C20H6F10N2 (P-1): calculated and measured properties

Volume: measured: 11.36 Å³/atom (293 K, diffraction) | calculated: r²SCAN+rVV10 10.44 Å³/atom